1. Al2FeO12P3 (P1): r2SCAN+U formation enthalpy -2.69 eV atom⁻¹
2. Au2Ga8Rh (C2/m): DFT-r2SCAN formation enthalpy -0.19 eV atom⁻¹
3. Tb3Pt2Ga9 (Immm): DFT-r2SCAN formation enthalpy -0.78 eV atom⁻¹
4. LaZn5 (P6/mmm): DFT-r2SCAN formation enthalpy -0.35 eV atom⁻¹; vs observed: formation enthalpy = -188.4 kJ/mol (powder, 298 K, solution calorimetry in liquid tin)
5. Al3Mg2Pd (R-3m): DFT-r2SCAN formation enthalpy -0.37 eV atom⁻¹
6. hexagonal antiperovskite Ba3SbN (P63/mmc): r2SCAN+rVV10 formation enthalpy -1.13 eV atom⁻¹
7. Bi2Pb5Se6Te2 (P-3m1): r2SCAN+rVV10 formation enthalpy -0.56 eV atom⁻¹
8. La4NiAg3 (Pmm2): DFT-r2SCAN formation enthalpy -0.24 eV atom⁻¹
9. AcK2PaTe4 (P2/m): r2SCAN+rVV10 formation enthalpy -1.43 eV atom⁻¹
10. ordered Cs0.75K0.25Br (Cmmm): r2SCAN+rVV10 formation enthalpy -1.99 eV atom⁻¹
11. La2Li3NpSe6 (C2/m): r2SCAN+rVV10 formation enthalpy -1.87 eV atom⁻¹
12. Au2SnTe3 (C2/m): r2SCAN+rVV10 formation enthalpy -0.03 eV atom⁻¹
13. CmO(OH) (P21/m): DFT-r2SCAN formation enthalpy -2.65 eV atom⁻¹
14. Ba2S9U3 (C2/c): r2SCAN+rVV10 formation enthalpy -1.89 eV atom⁻¹
15. GaNi2Pt6 (C2/m): DFT-r2SCAN formation enthalpy -0.26 eV atom⁻¹
16. Cl6LaNp (P-6): r2SCAN+rVV10 formation enthalpy -2.68 eV atom⁻¹
17. Ba2Pd4Sn3Y (P-4m2): DFT-r2SCAN formation enthalpy -0.80 eV atom⁻¹
18. Er2GeCl2 (P-3m1): r2SCAN+rVV10 formation enthalpy -1.94 eV atom⁻¹
19. C11H10N2 (P-1): r2SCAN+rVV10 formation enthalpy 0.08 eV atom⁻¹
20. Ca2Pd4Si3Zn (P-4m2): DFT-r2SCAN formation enthalpy -0.76 eV atom⁻¹
21. ordered Sr0.5Ca0.5OHCl (P3m1): DFT-r2SCAN formation enthalpy -2.34 eV atom⁻¹
22. CrFeIr2 (Pmm2): DFT-r2SCAN formation enthalpy -0.19 eV atom⁻¹
23. PdCu14As (Amm2): DFT-r2SCAN formation enthalpy 0.00 eV atom⁻¹
24. AgLa2PtZn (P21/m): DFT-r2SCAN formation enthalpy -0.66 eV atom⁻¹
25. Mg2PSr6 (P21/c): DFT-r2SCAN formation enthalpy -0.32 eV atom⁻¹
26. Sc6TaO12 (R-3): DFT-r2SCAN formation enthalpy -3.57 eV atom⁻¹
27. F12Hg3Na4Sr (Im-3): DFT-r2SCAN formation enthalpy -2.49 eV atom⁻¹
28. Se6Sr2Tl3U (C2/m): r2SCAN+rVV10 formation enthalpy -1.40 eV atom⁻¹
29. Br2I4K2Tc (C2/m): r2SCAN+rVV10 formation enthalpy -1.02 eV atom⁻¹
30. Lu2Mo3O12 (lutetium molybdate) (P-421m): DFT-r2SCAN formation enthalpy -2.69 eV atom⁻¹
31. Cl8Fe2Na3 (C2/m): r2SCAN+U+rVV10 formation enthalpy -1.52 eV atom⁻¹
32. CaLaZn3 (Cmcm): DFT-r2SCAN formation enthalpy -0.32 eV atom⁻¹